{"compound": "As4 Cr3 Mo1", "space_group": "P2/m", "method": "MACE-MPA-0 (machine-learned potential)", "remark": "doubtful: it relaxed to a cell whose proportions differ from the given one's by over 8%", "bulk modulus [GPa]": 96}
{"compound": "beta-Sn-type indium antimonide", "method": "PBE", "bulk modulus [GPa]": 46, "experiment": "InSb (F-43m): bulk modulus = 48.1 GPa (single crystal, 0 K, ultrasonic pulses)"}
{"compound": "Nb1 Ta1 W2", "space_group": "C2/m", "system": "C2/m atomic arrangement with 67% mixed pairs", "method": "PET-OMAD-S (machine-learned potential)", "bulk modulus [GPa]": 224}
{"compound": "N3 Sc2 Y1", "space_group": "P2_1/m", "method": "PBEsol", "bulk modulus [GPa]": 193}
{"compound": "MnFeTi2O6", "space_group": "R3", "method": "MACE-MPA-0 (machine-learned potential)", "remark": "not the ground state", "bulk modulus [GPa]": 140}
{"compound": "Co1 Fe1 Ni2", "space_group": "R-3m", "method": "EAM (force field)", "bulk modulus [GPa]": 159}
{"compound": "Al2 In1 N4 Y1", "space_group": "Pm", "method": "PET-OMat-S (machine-learned potential)", "bulk modulus [GPa]": 138}
{"compound": "Al1 Ga1 In2 O6", "space_group": "P-6m2", "method": "PBE", "bulk modulus [GPa]": 175}
{"compound": "Zn4SnSiO8", "space_group": "I-4", "method": "SevenNet-0 (machine-learned potential)", "bulk modulus [GPa]": 111}
{"compound": "L12 PtNi3", "space_group": "Pm-3m", "system": "using the PtCu3 cell parameters", "method": "PET-OMat-S (machine-learned potential)", "bulk modulus [GPa]": 148}
{"compound": "Al1 In2 P1 Sb2", "space_group": "P3m1", "method": "PET-OMAD-S (machine-learned potential)", "bulk modulus [GPa]": 50}
{"compound": "sphalerite (zinc sulfide)", "method": "revPBE+D3(BJ)", "bulk modulus [GPa]": 79, "experiment": "bulk modulus = 75 GPa (zincblende)"}
{"compound": "Ga4 In1 Sb5", "space_group": "I-4", "method": "PBEsol", "bulk modulus [GPa]": 49}
{"compound": "Al2 Ga1 In2 N5", "space_group": "R3m", "method": "PET-OMAD-S+D3(BJ) (machine-learned potential)", "bulk modulus [GPa]": 169}
{"compound": "ZrSiO4 (zirconium silicate)", "space_group": "Cmmm", "method": "r2SCAN+D3(BJ)-ATM", "bulk modulus [GPa]": 261, "experiment": "ZrSiO4 (phase not stated): bulk modulus = 228 GPa"}
{"compound": "Cd3 Mg1 O6 Zn2", "space_group": "P3m1", "system": "P3m1 atomic arrangement with 12% mixed pairs", "method": "MACE-MPA-0 (machine-learned potential)", "bulk modulus [GPa]": 101}